Simulation summary

Ga$_3$BNSb$_3$ in #38; vdW-DF2; E$_{form}$ 0.15 eV/atom
MnCuScGe$_2$ in #119; HSE06; near-Fermi-level density of states (DOS, window half-width ≈ 0.2 eV) 0.315 states/eV per atom; spin polarisation near the Fermi level -42.13 %; max. atomic spin moment m$_s$ 3.979 μ_B
ordered NdP$_{0.5}$Sb$_{0.5}$ in #123; MACE-MPA-0 (machine-learned potential) (remark: not the ground state; without LO-TO splitting); highest phonon wavenumber at q = 0 (without LO–TO splitting) 160 1/cm
Pd$_4$Mo in #87, (001) in-plane biaxial strain of +3%; r2SCAN-L; near-Fermi-level density of states (DOS, window half-width ≈ 0.2 eV) 0.828 states/eV per atom; energy difference ΔE with respect to the unstrained lattice 15.32 meV atom⁻¹; average in-plane stress (σ$_{xx}$ + σ$_{yy}$)/2 (tensile > 0) 5.005 GPa
ScPdCuGe2 in I-4m2, -3.6% biaxial strain in the (001) plane; HISS; near-Fermi-level density of states (DOS, window half-width ≈ 0.2 eV) 0.278 states/eV per atom; energy difference ΔE with respect to the unstrained lattice 21.95 meV atom⁻¹; average in-plane stress (σ$_{xx}$ + σ$_{yy}$)/2 (tensile > 0) -6.553 GPa
silver tantalate in #12; r²SCAN; calculated E$_{gap}$ 2.21 eV
CdMg$_5$S$_3$Se$_3$ in #25; HISS; calculated E$_{gap}$ 2.44 eV
pyrite-type plumbic oxide; PBEsol; V/N 13.0 A^3/atom [observed: PbO2 (P42/mnm): volume 13.88 Å³/atom (diffraction)]
tungsten diarsenide in #12, (010) in-plane biaxial strain of -1.2%; PBEsol; near-Fermi-level density of states (DOS, window half-width ≈ 0.2 eV) 0.376 states/eV per atom; energy difference ΔE with respect to the unstrained lattice 5.612 meV atom⁻¹; average in-plane stress (σ$_{xx}$ + σ$_{yy}$)/2 (tensile > 0) -4.521 GPa
PtTaS$_3$Se in #156; LDA; V/N 18.6 A^3/atom
BaKP in #216; DD-r2SCANH; calculated E$_{gap}$ 2.19 eV
NiPtTi$_2$Ge$_2$ in #115; PBEsol; Debye temperature Θ$_D$ from the average sound velocity 391.9 K